H-phase Ti2AlC, uniaxial [1-100] strain of -2%
functional: MS-PBEl
V/N: 13.8 Å³/atom

Nb5Mo3 (space group P4/mmm, tetragonal)
functional: HSE06
V/N: 16.8 Å³/atom

CrRh6Ru (space group P4/mmm)
functional: MS-PBEl
remark: doubtful
V/N: 13.6 Å³/atom

In5GaAlN7 (space group R3m, rhombohedral), uniaxial [0001] strain of -1%
functional: PBEsol
V/N: 11.4 Å³/atom

Ta5VPtSb (space group Pmm2, orthorhombic)
functional: r²SCAN
V/N: 17.4 Å³/atom

KTlBiH (space group P3m1, trigonal)
functional: HSE06
V/N: 30.6 Å³/atom

calcium zirconium trioxide (space group Amm2, orthorhombic)
functional: vdW-DF
V/N: 14.8 Å³/atom
expt.: CaZrO3 (Pm-3m): volume 12.99 Å³/atom (diffraction)

C26H10N4 (space group P-1, triclinic), pressurized to 2 GPa
functional: LDA
V/N: 9.0 Å³/atom
expt.: C26H10N4 (P-1) at ambient pressure: volume 12.45 Å³/atom (100 K, diffraction)

MoTlOCl4 (space group C2, monoclinic), uniaxial [001] strain of +3%
functional: rev-vdW-DF2
V/N: 23.9 Å³/atom

TaNb5Mo6 (space group Immm, orthorhombic), -1.5% (100) biaxial strain
functional: SevenNet-0 (machine-learned potential)
V/N: 16.9 Å³/atom

Ru2As2TeSe (space group P-1, triclinic)
functional: PET-OMat-S (machine-learned potential)
V/N: 19.3 Å³/atom

carborundum (space group P-4m2, tetragonal), +0.5% (001) biaxial strain
functional: PBEsol
V/N: 10.5 Å³/atom
expt.: unstrained SiC (R3m): volume 10.33 Å³/atom (diffraction)

HgI2 (space group R-3m)
functional: HSE06+D3(BJ)
V/N: 34.3 Å³/atom
expt.: HgI2 (P42/nmc): volume 39.67 Å³/atom (200 K, diffraction)

RbBaAs (space group P-62m, hexagonal)
functional: PBEsol
V/N: 36.1 Å³/atom

Ta2MoWSi2C6 (space group Cm, monoclinic), +2.4% (001) biaxial strain
functional: HISS
V/N: 12.4 Å³/atom

Hf3Ti3CoSb2 (space group P-62m, hexagonal)
functional: PET-OMat-S (machine-learned potential)
V/N: 19.2 Å³/atom

Sc6Zn5In (space group Cmmm, orthorhombic)
functional: PET-MAD-S 1.6 (machine-learned potential)
V/N: 19.2 Å³/atom

Bi3Sb2Te2 (space group C2/m, monoclinic)
functional: PET-OMAD-S (machine-learned potential)
V/N: 33.9 Å³/atom

Cu2ZnGeS4 (space group Fmm2)
functional: HSE06
V/N: 18.8 Å³/atom

Au2CdSiTe4 (space group I-42m, tetragonal)
functional: HSE06
V/N: 30.8 Å³/atom

Ti2NbN3 (space group Immm, orthorhombic), -2% (010) biaxial strain
functional: optB88-vdW
V/N: 9.8 Å³/atom

C8H10N2O3 (space group Cc)
functional: r2SCAN+D3(BJ)
V/N: 9.2 Å³/atom
expt.: volume 10.17 Å³/atom (223 K, diffraction)

ZrPd7Pt (space group Imm2, orthorhombic)
functional: r²SCAN
V/N: 15.5 Å³/atom

ZrSnMoO6 (space group Cm)
functional: PBEsol
V/N: 11.2 Å³/atom

Pt5Ni4 (space group C2/m, monoclinic)
functional: r²SCAN
remark: doubtful
V/N: 13.5 Å³/atom

Y6PdIn2 (space group P-62m, hexagonal)
functional: PET-OMat-S (machine-learned potential)
V/N: 28.2 Å³/atom

Y2Pt2In (space group P4/mbm, tetragonal), +1.5% (001) biaxial strain
functional: SevenNet-l3i5 (machine-learned potential)
V/N: 22.8 Å³/atom

molybdic anhydride (space group Cmcm, orthorhombic), uniaxial [010] strain of -1%
functional: r2SCAN+rVV10
V/N: 12.1 Å³/atom
expt.: unstrained MoO3 (Pnma): volume 12.68 Å³/atom (diffraction)

C18H10Te4 (space group P-1), at 4.5 GPa
functional: vdW-DF3-opt2
V/N: 10.5 Å³/atom

Ag2CdPbO4 (space group P2/m, monoclinic)
functional: r²SCAN
V/N: 14.1 Å³/atom

Li3SeH (space group Pm-3m, cubic), +0.5% (111) biaxial strain
functional: PBEsol
V/N: 12.2 Å³/atom

Nb3Sb2 (space group R-3m, rhombohedral), pressurized to 1 GPa
functional: PBEsol
V/N: 20.6 Å³/atom